| crystal | symmetry | experimental value | method | atomic volume [Å3/atom] |
|---|---|---|---|---|
| NaTl | Fd-3m | volume = 25.97 Å³/atom (diffraction) | PET-OMat-S (machine-learned potential) | 28.0 |
| TiVO4 | P-421m | - | SevenNet-0 (machine-learned potential) | 10.6 |